Simulation summary

Task: estimate the GFN1-xTB (tight binding) result for rock-salt indium monophosphide in Fm-3m (-1.5% uniaxial strain along [111]) (remark: without LO-TO splitting).
Answer: ω_max(Γ) 240 cm⁻¹
Measurements on unstrained InP (zinc blende (B3), F-43m) find a highest zone-centre phonon of 306.9 cm⁻¹ (confocal micro-Raman).

Task: estimate the rev-vdW-DF2 result for rhombohedral RhRbSe2 in R3m.
Answer: average electron effective mass 0.32 mₑ

Q: What does r²SCAN give for cubic Zn3CuTe4 in P-43m (-1% biaxial strain in the (110) plane)?
A: The mass per unit volume is 5.867 g/cm³, the average distance from each atom to its closest neighbor is 2.578 Å, the shortest Te–neighbor distance in the first coordination shell is 2.549 Å, the d_max from Te to its first coordination shell is 2.629 Å and the lattice strain perpendicular to the (110) planes is 0.935 %.

Q: What does PET-OMat-S (machine-learned potential) give for orthorhombic magnesium dioxide in Pnnm?
A: The highest Γ-point phonon frequency of the simulation cell is 897.2 cm⁻¹.

Q: What does PET-OMat-S (machine-learned potential) give for B2 VRu in Pm-3m (+2% biaxial strain in the (110) plane)?
A: The strain-induced change in total energy is 10.02 meV per atom and the ⟨σ_∥⟩ (tension positive) is 5.747 GPa.

Task: estimate the PBEsol result for tetragonal MoW2VSi8 in P4/mmm.
Answer: intrinsic resistivity at 300 K 23.7 micro-ohm cm

Task: estimate the HSE06 result for orthorhombic Cd5STe4 in Imm2 (remark: doubtful: it includes the strain energy of another functional's geometry).
Answer: formation energy -0.62 eV atom⁻¹

Q: What does AM05 give for In2Al2PSb3 in R3m (-1% biaxial strain in the (0001) plane)?
A: The volume per atom is 29.6 Å3/atom.

Q: What does HISS give for Re3Ga in Fm-3m?
A: The volume per atom is 14.2 Å3/atom.

Task: estimate the PET-MAD-S 1.6 (machine-learned potential) result for orthorhombic W2SiGe3 in Amm2 (remark: without LO-TO splitting).
Answer: ω_max(Γ) 338 cm⁻¹

Q: What does SOGGA11 give for tetragonal InAlN2 in P-4m2 (+1% uniaxial strain along [100])?
A: The strain-induced change in total energy is 0.832 meV per atom and the applied uniaxial stress (σ > 0 for tension) is 1.980 GPa.

Task: estimate the LDA result for orthorhombic YLaO2BrI in Imm2.
Answer: formation energy -3.26 eV atom⁻¹

Task: estimate the PBEsol result for TiSn2 in I4/mcm.
Answer: D(E) averaged from about 0.4 eV below to about 0.4 eV above E_F 0.794 states/eV per atom and highest Γ-point phonon frequency of the simulation cell 278.1 cm⁻¹

Task: estimate the PET-OMat-S (machine-learned potential) result for In2Ga2NAs3 in R3m (remark: without LO-TO splitting).
Answer: ω_max(Γ) 482 cm⁻¹

Q: What does PBEsol give for BaCaW2S8 in I-4 (remark: doubtful)?
A: The average electronic part of the relative permittivity is 6.804 and the direction-averaged n(0) is 2.608.

Q: What does r²SCAN give for monoclinic SnZnLiNaSe4 in Pc?
A: The static k value is 7.9.